DFT results

PW91 gives the (001) surface of Ni in Fm-3m (5.2 Å film) a net magnetic moment μ of 0.7 μB per atom.
WC predicts that the (110) surface of rock-salt HfC in Fm-3m (6.6 Å film) (remark: doubtful: it includes the strain energy of another functional's geometry) has a surface energy γ of 3.7 J/m2. When HfC (phase not stated) is measured, the mean surface energy is 1.825 J/m² (1773 K, multiphase equilibrium).
DFT-LDA predicts that Br3Cl3Cs2Ge2 in Cm, #8 has an E_f of -1.5 eV/atom.
r2SCAN meta-GGA predicts that delafossite CoO2Pd has an atomic volume of 10 Å^3/atom.
PET-OMat-S (machine-learned potential) predicts that the (110) facet of L10-ordered GaMn (11.3 Å thick film) has a surface energy γ of 1.3 J/m2.
PBE+D3(BJ) predicts that indium incorporated on the tin sublattice in PtSnTe4 in P2/m, #10 (on 1 of 4 sublattice sites) has an electronic density of states near the Fermi level (within about 0.4 eV) of 0.382 states/eV per atom.
PBEsol+SOC predicts that the (0001) surface of trigonal Te in P3121 (6.0 Å film) has a theoretical electronic band gap of 0.1 eV. Experimentally, bulk Te (P3121) has a band gap of 0.33 eV.
HSEsol gives NaPZn in P4/nmm, #129 a theoretical electronic band gap of 1.7 eV.
DFT-LDA gives the (10-11) facet of CuPt in R-3m, #166 (4.6 Å thick film) a theoretical electronic band gap of 0.0 eV.
WC predicts that a (001) slab of NiO (~8 Å thick, outermost Ni replaced by Zn) has an electronic density of states near the Fermi level (within about 0.2 eV) of 0.210 states/eV per atom, a spin polarisation of the electronic states near the Fermi level of -11.12 % and a maximum local spin moment of 1.438 μ_B.
DFT (PBE) gives Ag5SnPbO6 in P312 an electronic density of states near the Fermi level (within about 0.4 eV) of 0.126 states/eV per atom.
DFT (PBEsol) predicts that a neutral tantalum vacancy in AgO3Ta in R-3c, #167 (40 atoms per supercell) has an average outward displacement of the defect's nearest neighbors of 0.167 angstrom and a max. displacement of host atoms of 0.995 angstrom.
DFT (PBEsol) predicts that the (11-20) facet of GeSnTe2 in R3m, #160 (6.4 Å thick film) has an ionisation energy of 4.6 eV.
PBE+D3(BJ) gives a neutral Si vacancy (site 2 of 2) in GeSi2N4 in P21/m (28-atom cell) a maximum local spin moment of 0.841 μ_B.
optB86b-vdW predicts that the (100) facet of Cd3S2Se in Imm2, #44 (10.4 Å thick film) has a theoretical electronic band gap of 1.4 eV.
rev-vdW-DF2 predicts that an atomically thin sheet of tetragonal BiIO (N = 2 layers) has an electron affinity of 5.0 eV.